[hybrid DFT (HSE06)] cinnabar mercury telluride, uniaxial [0001] strain of -2.4%: volume = 33 Å³/atom; vs measured: unstrained HgTe (F-43m): volume = 34.01 Å³/atom (diffraction)
[SevenNet-l3i5 (machine-learned potential)] Mn2IrNi3Ga2 [P-4m2]: bulk modulus = 142 GPa
[OFR2] Zr3TaC2 [Pm]: volume = 16 Å³/atom
[DFT-LDA] Ta3Nb4 [I4/mmm]: density of states within about 0.2 eV of the Fermi level = 1.481 states/eV per atom
[DFT (r2SCAN)] awaruite (Ni3Fe), biaxially strained by +3% in the (111) plane: volume = 11 Å³/atom; vs measured: unstrained Ni3Fe (Pm-3m): volume = 11.14 Å³/atom (diffraction)
[rVV10] C14H10Br2 [P21/c], at 1.5 GPa: hole mass (harmonic mean over directions) = 4.182 m_e
[r²SCAN+rVV10] MnSn2TaO8 [Immm]: formation energy = -2.3 eV/atom
[r²SCAN+D3(BJ)] PtV2Te6 [C2/m]: lattice constant a = 13.84 Å, lattice constant b = 3.708 Å, lattice constant c = 8.951 Å, density = 7.925 g/cm³, mean distance to the nearest neighbour = 2.653 Å, β of the conventional cell = 104.2 °